DFT results

Task: estimate the PBEsol result for chalcopyrite LiGaSe2 (remark: without LO-TO splitting).
Answer: top optical phonon 341 cm⁻¹

Q: What does HSE06 give for Sr3PbO4 (space group Amm2) (remark: without LO-TO splitting)?
A: The top optical phonon is 292 cm⁻¹.

Task: estimate the LDA result for ZrGe (space group No. 63) (+3% biaxial strain in the (001) plane, other dimensions held) (remark: without LO-TO splitting).
Answer: top optical phonon 238 cm⁻¹

Q: What does SevenNet-0 (machine-learned potential) give for TaAu3Al2 (space group No. 123) (remark: without LO-TO splitting)?
A: The top optical phonon is 206 cm⁻¹.

Q: What does PBEsol give for Mg2HfTaN4 (space group No. 10) (remark: without LO-TO splitting)?
A: The top optical phonon is 665 cm⁻¹.

Task: estimate the r2SCAN result for scheelite-type HfSiO4 (space group I41/a) (remark: without LO-TO splitting).
Answer: top optical phonon 900 cm⁻¹
Experimentally, HfSiO4 (I41/amd) has a highest zone-centre phonon of 1022 cm⁻¹ (powder, Raman spectroscopy).

Task: estimate the PET-OMat-S (machine-learned potential) result for ZrPtGe (space group P63mc) (remark: without LO-TO splitting).
Answer: top optical phonon 212 cm⁻¹

Q: What does r2SCAN give for BaZnGe (space group No. 194) (remark: without LO-TO splitting)?
A: The top optical phonon is 190 cm⁻¹.

Task: estimate the PBEsol result for CdHgBi2As2 (space group Pm) (remark: without LO-TO splitting).
Answer: top optical phonon 156 cm⁻¹

Q: What does PET-OMAD-S (machine-learned potential) give for SrYAl4 (space group F-43m) (+1% biaxial strain in the (110) plane, other dimensions held) (remark: without LO-TO splitting)?
A: The top optical phonon is 326 cm⁻¹.

Q: What does PET-OMat-S (machine-learned potential) give for NbRuIrCo (space group Pmmm) (remark: without LO-TO splitting)?
A: The top optical phonon is 203 cm⁻¹.

Q: What does r2SCAN give for ZnMoN2 (space group No. 194) (+0.75% biaxial strain in the (10-10) plane) (remark: without LO-TO splitting)?
A: The top optical phonon is 729 cm⁻¹.

Task: estimate the r2SCAN result for HfPd2Ni (space group No. 139) (remark: doubtful: differences from other cells or methods may come from unequal k-meshes, smearings or other settings; without LO-TO splitting).
Answer: top optical phonon 205 cm⁻¹

Q: What does PET-OMat-S (machine-learned potential) give for Ca4P2ClI (space group No. 166) (remark: without LO-TO splitting)?
A: The top optical phonon is 305 cm⁻¹.

Task: estimate the r2SCAN result for Ag2TiSeTe2 (space group Cmc21) (on the lattice of Ag2SnSeTe2) (remark: without LO-TO splitting).
Answer: top optical phonon 285 cm⁻¹

Q: What does PBEsol give for Ta2O5 (space group No. 12) (at 3 GPa) (remark: without LO-TO splitting)?
A: The top optical phonon is 981 cm⁻¹.

Task: estimate the HSE06 result for Na5CuSbAs (space group No. 160) (remark: without LO-TO splitting).
Answer: top optical phonon 273 cm⁻¹

Task: estimate the rVV10 result for Bi3AlSe6 (space group R3m) (remark: without LO-TO splitting).
Answer: top optical phonon 278 cm⁻¹

Q: What does PBEsol give for InSc2N3 (space group I-4m2) (remark: without LO-TO splitting)?
A: The top optical phonon is 624 cm⁻¹.

Q: What does PBEsol give for MgCdZn2S4 (space group No. 111) (+2% biaxial strain in the (001) plane, other dimensions held) (remark: without LO-TO splitting)?
A: The top optical phonon is 330 cm⁻¹.

Task: estimate the SevenNet-0 (machine-learned potential) result for BaNi3 (space group No. 166) (remark: without LO-TO splitting).
Answer: top optical phonon 233 cm⁻¹

Q: What does PBEsol give for Ta5Ge (space group No. 65) (on the lattice of Ta5Sn) (remark: without LO-TO splitting)?
A: The top optical phonon is 178 cm⁻¹.

Task: estimate the r2SCAN result for Nb10SnPb (space group C2/m) (-2.25% uniaxial strain along [100]) (remark: without LO-TO splitting).
Answer: top optical phonon 253 cm⁻¹

Task: estimate the MACE-MPA-0 (machine-learned potential) result for B2 MnPd (space group Pm-3m) (remark: not the ground state; without LO-TO splitting).
Answer: top optical phonon 184 cm⁻¹

Q: What does MACE-MPA-0+D3(BJ) (machine-learned potential) give for ScGaWO6 (space group No. 163) (on the lattice of ScInWO6) (remark: without LO-TO splitting)?
A: The top optical phonon is 727 cm⁻¹.

Q: What does r2SCAN give for Zr3In (space group No. 47) (remark: without LO-TO splitting)?
A: The top optical phonon is 185 cm⁻¹.

Task: estimate the HISS result for SrZnWO5 (space group No. 15) (remark: without LO-TO splitting).
Answer: top optical phonon 975 cm⁻¹

Task: estimate the Stillinger-Weber (force field) result for HgZn5S6 (space group No. 21) (remark: without LO-TO splitting).
Answer: top optical phonon 468 cm⁻¹

Q: What does HSE06+D3 give for Cu2SnCl6 (space group R-3) (remark: without LO-TO splitting)?
A: The top optical phonon is 303 cm⁻¹.

Q: What does PET-OMat-S (machine-learned potential) give for HfAuCu4 (space group No. 216) (+2% biaxial strain in the (001) plane, other dimensions held) (remark: without LO-TO splitting)?
A: The top optical phonon is 309 cm⁻¹.

Q: What does HSE06 give for NaIH6 (space group R-3m) (remark: without LO-TO splitting)?
A: The top optical phonon is 1663 cm⁻¹.

Q: What does r2SCAN give for ordered Cs1.5Na1.5P (space group No. 166) (remark: without LO-TO splitting)?
A: The top optical phonon is 299 cm⁻¹.